Calculations on Zn2SSe (space group P-4m2) with Stillinger-Weber (force field) yield a volume of 21 Å³/atom. With GGA-PBEsol, we obtain for NbO (space group Pm-3m) (biaxial ε∥ = -2%, (001) plane) a volume of 12 Å³/atom. Measurements on unstrained NbO (Pm-3m) find a volume of 12.44 Å³/atom (diffraction). Calculations on CdIn2S4 (space group Fd-3m) with GGA-PBE yield a volume of 24 Å³/atom. In the lab, it shows a volume of 22.48 Å³/atom (diffraction). Calculations on AgSbS2 (space group R3m) with vdW-DF yield a volume of 29 Å³/atom. In experiments on AgSbS2 (C2/c), the volume is 23.17 Å³/atom (diffraction). Calculations on Au (space group Fm-3m) (at 2.5 GPa) with r²SCAN yield a volume of 17 Å³/atom. Experimentally, Au (Fm-3m) at ambient pressure has a volume of 16.88 Å³/atom (293 K, diffraction). Calculations on In4SbAs2P (space group P-42m) with PBE+D3 yield a volume of 30 Å³/atom. Calculations on Pb2ZrTiO6 (space group I4mm) (-1% biaxial strain in the (001) plane) with GGA-PBEsol yield a volume of 13 Å³/atom. Calculations on Ba2SnTiO6 (space group P4/mmm) (starting symmetry: Pmmm) with SevenNet-l3i5+D3(BJ) (machine-learned potential) yield a volume of 14 Å³/atom. With PBE+U, we obtain for NaBaCo2F7 (space group Imma) a volume of 15 Å³/atom. Calculations on SmB5P (space group P4mm) with GGA-PBE yield a volume of 12 Å³/atom. Calculations on wurtzite AlN (-0.75% uniaxial strain parallel to [11-20]) with GGA-PBE yield a volume of 11 Å³/atom. Measurements on unstrained AlN (P63mc) find a volume of 10.43 Å³/atom (diffraction). Calculations on SrLaCuO4 (space group Cmmm) with r²SCAN yield a volume of 13 Å³/atom. With GGA-PBEsol, we obtain for Hf3Ge2 (space group P4/mbm) (-1% biaxial strain in the (110) plane) a volume of 18 Å³/atom. Calculations on TaPtTe4 (space group P2/m) with PBE+D3(BJ) yield a volume of 26 Å³/atom. With CHGNet 0.3.0 (machine-learned potential), we obtain for LaCuHf2O6 (space group P4/mmm) a volume of 14 Å³/atom. With GGA-PBE, we obtain for NiAs-type MnTe (remark: not the ground state) a volume of 23 Å³/atom. In experiments on it, the volume is 24.89 Å³/atom (diffraction). With PBE+U, we obtain for TlCrSi2O6 (space group C222) a volume of 16 Å³/atom. With GGA-PBE, we obtain for Sn2Si3C2Ge3 (space group R3m) (biaxial ε∥ = -1.2%, (0001) plane) a volume of 20 Å³/atom. With MACE-MPA-0 (machine-learned potential), we obtain for In2O (space group Pn-3m) a volume of 22 Å³/atom. With DFT-LDA, we obtain for tetragonal PbTiO3 a volume of 12 Å³/atom. In experiments on it, the volume is 12.68 Å³/atom (298 K, diffraction). Calculations on WMoN2 (space group P-3m1) (+1.2% biaxial strain in the (0001) plane) with SevenNet-l3i5 (machine-learned potential) yield a volume of 10 Å³/atom. With PET-OMAD-S (machine-learned potential), we obtain for Cd2SSe (space group R3m) (+2% biaxial strain in the (0001) plane) a volume of 27 Å³/atom. Calculations on CsBaI3 (space group Pm-3m) with SevenNet-0+D3(BJ) (machine-learned potential) yield a volume of 57 Å³/atom. With GGA-PBE, we obtain for Ga2PAs (space group P3m1) a volume of 23 Å³/atom.